DFT results

Q: What does HSE give for NbAg2 (P6/mmm)?
A: The density of states within about 0.2 eV of the Fermi level is 0.207 states/eV per atom and the mean Fermi velocity is 6.557 10⁵ m/s.

Task: estimate the GGA-PBEsol result for HfZrAg (I4mm).
Answer: volume 20 Å³/atom

Q: What does TM give for Al<sub>2</sub>TeSe (Ima2, #46) (remark: doubtful: it includes the strain energy of another functional's geometry)?
A: The formation energy is -0.2 eV/atom.

Q: What does DFT-LDA give for paraelectric barium aluminate (biaxially strained by +1.2% in the (0001) plane)?
A: The calculated smallest direct gap is 3.897 eV.
In the lab, unstrained BaAl2O4 (P63) shows a band gap of 5.8 eV (approximate).

Task: estimate the PBEsol+DMFT result for CoCu<sub>5</sub> (P2/m, #10).
Answer: largest lasting moment of a d shell in the paramagnet 0.963 μB, largest instantaneous moment of a d shell 1.602 μB and mass enhancement of the quasiparticles 2.376

Task: estimate the HLE17 result for GaAl3SbAs3 (P3m1) (+1.2% biaxial strain in the (0001) plane).
Answer: calculated band gap 0.3 eV

Q: What does optB88-vdW give for Ti<sub>4</sub>CoCu<sub>8</sub>Al<sub>3</sub> (P4/mmm, #123) (pressure: 4 GPa)?
A: The net magnetic moment is 0.2 μB/atom.

Task: estimate the GGA-PBEsol result for HfIrAg (Cmcm, #63).
Answer: elastic Debye temperature 251.2 K

Task: estimate the HSE06+D3 result for krypton (P6<sub>3</sub>/mmc, #194).
Answer: density 2.458 g/cm³, mean distance to the nearest neighbour 4.309 Å, lattice constant a 4.309 Å, lattice constant c 7.041 Å and mean distance from the Kr site to its 12 nearest neighbours 4.310 Å
As measured, Kr (P63/mmc) has a = 4 Å (film, 26 K). As measured, Kr (fcc, Fm-3m) has a density of 3000 kg/m³.

Task: estimate the r²SCAN result for Sn<sub>2</sub>C (Fm-3m, #225).
Answer: formation energy 1.5 eV/atom

Task: estimate the r2SCAN+rVV10 result for SiGeS<sub>4</sub> (P-3m1, #164).
Answer: volume 19 Å³/atom

Q: What does BEEF-vdW give for CdGeBr<sub>4</sub> (C2/m, #12)?
A: The volume is 33 Å³/atom.

Task: estimate the rev-vdW-DF2 result for Pt3TeSe5 (R3).
Answer: formation energy -0.4 eV/atom

Q: What does rev-vdW-DF2 give for MoGeO<sub>2</sub> (P3m1, #156) (in the MoSnO<sub>2</sub> lattice)?
A: The density of states within about 0.2 eV of the Fermi level is 0.456 states/eV per atom and the mean Fermi velocity is 4.574 10⁵ m/s.

Q: What does SevenNet-0 (machine-learned potential) give for KVHFI<sub>2</sub> (Pmmm, #47)?
A: The bulk modulus is 35 GPa.

Task: estimate the HSE06+D3(BJ) result for C<sub>32</sub>H<sub>22</sub>CuN<sub>8</sub>O<sub>4</sub>S<sub>4</sub> (P1, #1) (pressure: 2 GPa) (remark: doubtful: the cell isn't fully relaxed).
Answer: volume 10 Å³/atom
As measured, C32H22CuN8O4S4 (P1) at ambient pressure has a volume of 11.68 Å³/atom (293 K, diffraction).

Task: estimate the MACE-MPA-0 (machine-learned potential) result for Nb<sub>3</sub>Ni<sub>4</sub> (I4/mmm, #139).
Answer: formation energy -0.2 eV/atom

Task: estimate the GGA-PBEsol result for IrNi<sub>5</sub> (P-62m, #189) (biaxially strained by -1.5% in the (0001) plane).
Answer: net magnetic moment 0.6 μB/atom

Q: What does GGA-PBEsol give for Cd<sub>5</sub>OTe<sub>4</sub> (I-4m2, #119) (pressure: 1.5 GPa)?
A: The hole mass (harmonic mean over directions) is 0.657 m_e.

Q: What does GGA-PBEsol give for HfScIr<sub>2</sub> (P4<sub>2</sub>/mmc, #131) (+2.4% [100] uniaxial strain) (remark: doubtful)?
A: The energy relative to the unstrained cell is -7.315 meV/atom.

Task: estimate the GGA-PBEsol result for C<sub>6</sub>GeSi<sub>5</sub> (P3m1, #156).
Answer: density of states within about 0.4 eV of the Fermi level 0.129 states/eV per atom

Task: estimate the r2SCAN+D3(BJ) result for Ge6H16O4P2 (P-1) (remark: doubtful).
Answer: mean electron effective mass 0.61 m_e

Q: What does GGA-PBEsol give for PbZrSi2O7 (C2) (on the lattice of CaZrSi2O7)?
A: The mean electron effective mass is 1.05 m_e.

Q: What does HSE give for Pb<sub>2</sub>MgSe<sub>3</sub> (Immm, #71)?
A: The formation energy is -0.8 eV/atom.